First-principles data

With DFT-LDA, we obtain for zincblende MgS a calculated VBM–CBM gap of 3.07 eV.
Calculations on Al$_{2}$AsSb in P-4m2 ([110] axis strained uniaxially by -1%) with HSE yield an average volume per atom of 25.9 Å^3/atom.
With HSE06+D3, we obtain for Bi$_{2}$H$_{2}$ClI$_{3}$ in P3m1 a lowest ω$_{opt}$(Γ) (< 0 if imaginary) of -147.3 cm⁻¹.
With DFT-LDA, we obtain for SrSc$_{2}$HfO$_{6}$ (strontium scandium hafnium oxide) in P-3m1 (remark: without LO-TO splitting) an ω$_{max}$(Γ) of 814 cm⁻¹.
With r²SCAN, we obtain for InGaO3 in R3c (+0.75% biaxial strain in the (0001) plane) a lowest ω$_{opt}$(Γ) (< 0 if imaginary) of 137.4 cm⁻¹, a lattice thermal conductivity at room temperature, averaged over x, y and z of 9.574 W/m·K, a κ$_{lat}$ ⊥ c at room temperature of 9.425 W/m·K, a c-axis lattice thermal conductivity at room temperature of 9.872 W/m·K and a mean phonon thermal conductivity κ$_{ph}$ at room temperature, excluding phonon-isotope scattering of 9.598 W/m·K.
Calculations on HgAl$_{4}$As$_{4}$Se in R3m with DFT-LDA yield a calculated minimum direct band gap of 0.826 eV.
Calculations on WPt$_{5}$ intermetallic in P-62m ([1-100] axis strained uniaxially by +3%) with EAM (force field) yield an E(ε) − E(0) of 5.310 meV/atom and a stress along the uniaxial loading direction (positive for tension) of 3.193 GPa.
Calculations on Cu$_{2}$PbGeCl$_{6}$ in R-3 with r²SCAN yield a formation energy from the elements of -0.87 eV per atom.
Calculations on AgAl intermetallic in P4/mmm with r²SCAN yield an average volume per atom of 16.5 Å^3/atom. In the lab, AgAl (R-3m) shows a volume of 17.18 Å³/atom (diffraction).
With r²SCAN, we obtain for BeCdGeTe$_{4}$ in I-4 a calculated VBM–CBM gap of 0.73 eV.
Calculations on K$_{2}$GeSnBi$_{2}$ in P3m1 with HSE (remark: doubtful: the gap is so narrow that the bands may be crossed or inverted) yield a calculated VBM–CBM gap of 0.14 eV.
Calculations on MnCo2Ge in Fm-3m (at 7.5 GPa) with GGA-PBEsol yield a net magnetic moment μ of 1.25 μB per atom. As measured, MnCo2Ge (Fm-3m) has a net moment of 1.25 μB/atom (at 5 K, by SQUID magnetometry, on a polycrystal).
With DD-RSH-CAM, we obtain for calcite LuBO$_{3}$ in R-3c a calculated VBM–CBM gap of 8.86 eV.
Calculations on Ba$_{2}$Sb$_{2}$O$_{7}$ in Imma (with the lattice vectors of Sr$_{2}$Sb$_{2}$O$_{7}$) with MACE-MPA-0 (machine-learned potential) (remark: without LO-TO splitting) yield an ω$_{max}$(Γ) of 797 cm⁻¹.
Calculations on V3Pd2 in I4/mmm with DFT-LDA yield a density of electronic states g(E) within roughly 0.2 eV on either side of the Fermi level of 0.907 states/eV per atom.
With optB88-vdW, we obtain for TiNbRu$_{3}$Al intermetallic in Amm2 a formation energy from the elements of -0.65 eV per atom.
With GGA-PBEsol, we obtain for ScInN$_{2}$ (scandium indium nitride) in P3m1 a G$_{Hill}$ of 46.79 GPa, an E$_{Hill}$ of 126.2 GPa, a single-crystal elastic constant C11 of 224.6 GPa, a single-crystal elastic constant C12 of 124.3 GPa and a single-crystal elastic constant C13 of 106.9 GPa.
Calculations on MoNb$_{4}$N$_{5}$ (molybdenum niobium nitride) in P-6m2 with GGA-PBEsol yield a formation energy from the elements of -1.16 eV per atom.
Calculations on In$_{2}$AlGaSe$_{4}$ (indium aluminum gallium selenide) in P1 with r²SCAN yield a density ρ of 4.853 g cm⁻³, a nearest-neighbor distance averaged over all atoms of 2.525 Å, a unit-cell edge length a of 6.460 Å, a length of lattice vector b of 6.719 Å, a c of 6.738 Å and an average bond length from Al to its 4 closest atoms of 2.398 Å.
With HISS, we obtain for α′-Ag$_{3}$In in Pm-3m (sheared by +3.38% between the [001] and [110] axes) a density of electronic states g(E) within roughly 0.2 eV on either side of the Fermi level of 0.233 states/eV per atom, a Fermi-surface average of v$_{F}$ of 14.82 10⁵ m/s and a τ$_{shear}$ of 1.859 GPa.
Calculations on Sr$_{2}$Ga$_{2}$Al$_{2}$TeS$_{7}$ in Cm ([100] axis strained uniaxially by +2.4%) with r²SCAN yield a total (electronic + ionic) dielectric constant of 9.6.
Calculations on ScSeF in C2/m ((001) in-plane biaxial strain of +2.25%) with HSE06+D3 yield a unit-cell edge length a of 9.611 Å, a length of lattice vector b of 3.822 Å, a c of 6.326 Å, a density ρ of 4.322 g cm⁻³, a nearest-neighbor distance averaged over all atoms of 2.328 Å and a smallest first-neighbour distance of fluorine of 2.179 Å.
Calculations on MgTiIrRh intermetallic in F-43m with GGA-PBEsol yield a density of electronic states g(E) within roughly 0.2 eV on either side of the Fermi level of 0.127 states/eV per atom, a G$_{Hill}$ of 100.2 GPa, an E$_{Hill}$ of 257.1 GPa, a single-crystal elastic constant C11 of 323.4 GPa, a single-crystal elastic constant C12 of 133.8 GPa and a single-crystal elastic constant C44 of 104.0 GPa.
With PET-OMAD-S+D3(BJ) (machine-learned potential), we obtain for CdI2-type SiS2 in P-3m1 an average volume per atom of 16.8 Å^3/atom. Experimentally, SiS2 (I-42d) has a volume of 21.34 Å³/atom (diffraction).